Calculated properties

When the Cr2Zr(110) surface [I4_1/amd] (terminated by 2 Cr, with Zr beneath) is calculated with DFT (r2SCAN), the work function Φ is 4.0 eV.

When the kappa-phase Mo4Hf9Si(10-10) surface (terminated by 2 Hf, with Si beneath) is calculated with DFT (r2SCAN), the work function Φ is 3.6 eV.

We ran DFT (r2SCAN) on the (001) surface of Ta6MoIr [I4/mmm] (ending in half a plane of MoIr over 2 Ta) and found that its work function Φ is 4.0 eV.

When Al4Sr (body-centred tetragonal, I4/mmm) is measured, the work function is 3.05 eV (film, (001) face, UPS secondary electron cutoff). When the Al4Sr(001) surface [I4/mmm] (Sr-terminated, with Al beneath) is calculated with DFT (r2SCAN), the work function Φ is 2.2 eV.